TaNbAsP in Pmm2, SL with (m, n) = (1, 1); PBE; formation energy -0.80 eV per atom
cadmium chloride, isolated sheet, bilayer, parallel stacking, Cl over Cd; r²SCAN+D3(BJ); ionization potential 8.35 eV
ZnCdSeTe in Pmm2, SL with (m, n) = (3, 3); PBEsol; mean distance from Zn to its 4 nearest neighbours 2.556 Å
WSTe, isolated sheet, two monolayers stacked with a 180° twist, sulfur above tungsten; HSE06 (remark: doubtful); ionization potential 3.40 eV
Ti4Ag2LiCu in P4mm, SL with (m, n) = (1, 1); WC (remark: doubtful: it includes the strain energy of another functional's geometry); formation energy -0.04 eV per atom
AlGaN2 in P3m1, SL with (m, n) = (3, 3); PBEsol; calculated band gap 2.56 eV
PdIr in P-6m2, SL with (m, n) = (1, 1); PBE; density 16.68 g/cm³; mean distance to the nearest neighbour 2.745 Å; lattice constant a 2.745 Å; lattice constant c 4.558 Å; mean distance from Ir to its 12 nearest neighbours 2.760 Å; mean distance from Pd to its 12 nearest neighbours 2.760 Å
SiGe in Pmma, SL with (m, n) = (4, 4); HSE06; calculated band gap 0.98 eV [experiment: Si0.5Ge0.5 (alloy, amorphous): optical gap = 1.45 eV (film, hydrogenated a-Si,Ge:H, about 50 at.% Ge, glow discharge, Tauc plot)]
MnCoNi in I4mm; PBE (remark: doubtful: it includes the strain energy of another functional's geometry); formation energy 0.09 eV per atom
anatase titanium dioxide in I4_1/amd; PBE; volume 11.7 Å³ per atom [experiment: volume = 11.36 Å³/atom (diffraction)]
Ga2AlBN2As2 in Pm, SL with (m, n) = (1, 1); SevenNet-l3i5 (machine-learned potential); formation energy -0.19 eV per atom
CdHgZn2S4 in P3m1, SL with (m, n) = (2, 2); LDA; calculated band gap 0.49 eV
AgCuIn2Se2S2 in P-4, SL with (m, n) = (2, 2); PET-OMat-S (machine-learned potential); formation energy -0.44 eV per atom
indium monotelluride, isolated sheet, bilayer, one layer rotated by 180°, Te directly above Te; LDA; ionization potential 5.37 eV
K2ClBr in R-3m; PBE (remark: doubtful); hole mass (harmonic mean over directions) 1.840 m_e
SnSSe, isolated sheet; PBE+D3(BJ); calculated band gap 0.94 eV
Ta2AsP in Cm; SevenNet-0 (machine-learned potential); formation energy -0.69 eV per atom
Ge2STe in Cm; LAK (remark: doubtful: it includes the strain energy of another functional's geometry); formation energy 0.05 eV per atom
Ge2P2Te, isolated sheet; PBE+D3; work function 4.86 eV
TaNbC2 in Pmma; PET-OMat-S (machine-learned potential); shear modulus (Hill average) 133.3 GPa; Young's modulus (Hill average) 346.1 GPa; highest zone-centre vibration of the computed cell 708.6 cm⁻¹; Poisson's ratio (Hill average) 0.298; longitudinal speed of sound in a polycrystal 6.513 km/s; transverse speed of sound in a polycrystal 3.491 km/s
MoSTe, isolated sheet, two monolayers stacked with a 180° twist, sulfur above tellurium; r2SCAN (remark: doubtful); ionization potential 3.36 eV
ScInB2N4 in P3m1, 2 + 2 superlattice; PBEsol; mean electron effective mass 0.52 electron masses
WO2, sheet, two layers, turned 180°, O over O; PBE; ionization potential 6.34 eV
CoNiAgCuSn4 in P2/m, SL with (m, n) = (1, 1); r²SCAN+rVV10; calculated band gap 0.00 eV